PdBr2 [Pa-3] by PET-OMAD-S (machine-learned potential) -> volume 21.6 Å³ per atom [measured: PdBr2 (C2/c): volume = 27.39 Å³/atom (diffraction)]
orthorhombic Ag2HgSnTe4 [No. 25] by DFT (r2SCAN) -> volume 34.1 Å³ per atom
HfZrNi4Si4 [Cmmm] by DFT (r2SCAN) -> volume 13.4 Å³ per atom
Fe2CoPd3Ni2 [R3m] by EAM (force field) -> volume 12.8 Å³ per atom